First-principles data

According to r2SCAN+D3(BJ)-ATM, Ca$_4$N$_2$HCl in R-3m, No. 166 has a static k value of 13.
At the vdW-DF3-opt1 level, CaZnSi in P4/nmm, No. 129 shows a density of states within about 0.2 eV of the Fermi energy of 0.181 states/eV per atom.
At the GGA-PBEsol level, CsPSSe$_2$ in Immm, No. 71 (uniaxial [100] strain of +0.8%) shows a min. optical phonon freq. at Γ (imag. as negative) of 27.50 cm⁻¹.
According to SevenNet-0 (machine-learned potential), Ta3Nb3Pt2 in R32 has an incompressibility of 201 GPa.
According to LAK, YV$_2$Sn$_2$ in I4/mmm, No. 139 (same cell size and shape as YV$_2$Ge$_2$) has a density of states within about 0.2 eV of the Fermi energy of 0.432 states/eV per atom.
According to GGA-PBEsol, In3Zn2Sn in P4/mmm has a density of states within about 0.2 eV of the Fermi energy of 0.433 states/eV per atom.
According to r2SCAN+SOC, Ag$_2$ZnSiO$_4$ in Pc, No. 7 has a theoretical direct band gap of 1.050 eV.
At the GGA-PBEsol level, Sn$_4$SeTe$_3$ in Pmmm, No. 47 shows a min. optical phonon freq. at Γ (imag. as negative) of -55.58 cm⁻¹.
According to DFT-LDA, HgInAt$_4$ in I-4, No. 82 has a density of states within about 0.2 eV of the Fermi energy of 0.388 states/eV per atom.
According to PBEsol+DMFT, Sr2Ca2Ru4SiGe3 in I4mm (+2.4% biaxial strain in the (001) plane, other dimensions held) has a maximum long-time d-shell magnetic moment in the paramagnetic phase of 0.000 μ_B, a largest instantaneous d-electron local moment of 1.405 μ_B and a ratio of the quasiparticle effective mass to the band mass of 1.070.
According to mTASK, Rb2HfCl2Br4 in C2/m (remark: doubtful) has an effective mass of electrons of 2.10 m₀.
According to r2SCAN meta-GGA, HfPdCuGe$_2$ in I-4m2, No. 119 has a volume per atom of 16 Å³/atom.
According to r2SCAN meta-GGA, RhPt in P4/nmm, No. 129 (remark: without LO-TO splitting) has an ω$_{max}$(Γ) of 233 cm⁻¹.
At the vdW-DF3-opt1 level, HfZrSnS$_6$ in Cm, No. 8 (+2% (001) biaxial strain, out-of-plane dimension fixed) shows an E$_{strain}$ of 8.336 meV/atom and a ⟨σ$_∥$⟩ (tension positive) of 2.890 GPa.
At the HSE06 hybrid DFT level, CuMg$_2$AlS$_4$ in I-4, No. 82 shows a theoretical energy gap of 3.5 eV.
At the GGA-PBEsol level, ErZnAsO in R-3m shows a mass per unit volume of 7.898 g/cm³, an average distance from each atom to its closest neighbor of 2.322 angstrom, an a-axis lattice constant of 3.882 angstrom, a c-axis lattice parameter of 31.27 angstrom and a ⟨d$_{NN}$⟩ (Er site, 4-fold coordination) of 2.273 angstrom.
According to PET-OMat-S (machine-learned potential), CrFe$_4$Co in F-43m, No. 216 has a volume per atom of 12 Å³/atom.
At the HSE06 hybrid DFT level, Cs$_2$AuI in P4/mmm, No. 123 shows a theoretical energy gap of 2.6 eV.
At the TPSS level, MoN in P6$_3$/mmc, No. 194 (under 6 GPa) shows a volume per atom of 10 Å³/atom. Measurements on MoN (P63mc) at ambient pressure find a volume of 10.01 Å³/atom (diffraction).
At the HSE06 hybrid DFT level, Hf$_2$ZrPb$_3$ in Cmmm, No. 65 shows a theoretical energy gap of 0.0 eV.
At the PET-OMat-S (machine-learned potential) level, TaWMo$_2$As$_4$ in Amm2, No. 38 shows a G$_{Hill}$ of 108.7 GPa, a modulus of elasticity (Hill average) of 272.3 GPa, a Poisson's ratio ν$_H$ in the Hill approximation of 0.253, a speed of sound (longitudinal, polycrystalline) of 5.553 km s⁻¹, a polycrystalline shear wave velocity of 3.194 km s⁻¹ and a Debye temperature from elastic wave velocities of 413.3 K.
At the GGA-PBEsol level, Mg3HgZn4S8 in P3m1 shows an incompressibility of 66 GPa.
According to M08-HX, rhombohedral Al$_4$C$_3$ (sheared by +1.12% between the [1-100] and [0001] axes) has a theoretical direct band gap of 5.351 eV.
According to LAK, full-Heusler Co$_2$FeSi (uniaxial [001] strain of -2.4%) has a net magnetic moment μ of 1.5 μ_B/atom. In the lab, unstrained Co2FeSi (Fm-3m) shows a saturation moment per atom of 1.482 μB (powder, 4.2 K, SQUID magnetometry).
At the HSE06 hybrid DFT level, WAl in P4/nmm, No. 129 (same cell size and shape as WSi) (remark: without LO-TO splitting) shows an ω$_{max}$(Γ) of 440 cm⁻¹.
At the PET-OMat-S (machine-learned potential) level, Pt$_2$Pd$_2$Zn in Immm, No. 71 (remark: without LO-TO splitting) shows an ω$_{max}$(Γ) of 198 cm⁻¹.
According to HISS, L12 TaIr3 in Pm-3m (at 6 GPa) has a volume per atom of 14 Å³/atom. Measurements on TaIr3 (Pm-3m) at ambient pressure find a volume of 14.67 Å³/atom (diffraction).
According to r2SCANh, Sc3GaN4 in Pmmn (on the lattice of Sc3InN4) has a theoretical energy gap of 1.5 eV.
According to GGA-PBEsol, ZnCo$_2$Ga in Fm-3m, No. 225 (remark: without LO-TO splitting) has an ω$_{max}$(Γ) of 265 cm⁻¹.
At the LAK level, CrIr$_3$ in Pm-3m, No. 221 (ε$_{biax}$ = +1.5% in the (110) plane) shows a net magnetic moment μ of 0.3 μ_B/atom.
According to PET-MAD-S 1.6 (machine-learned potential), Rb$_2$HgF$_6$ in Fm-3m, No. 225 has a volume per atom of 18 Å³/atom.
At the HSE06 hybrid DFT level, Zr$_6$PtCu in Pm-3, No. 200 shows a theoretical energy gap of 0.0 eV.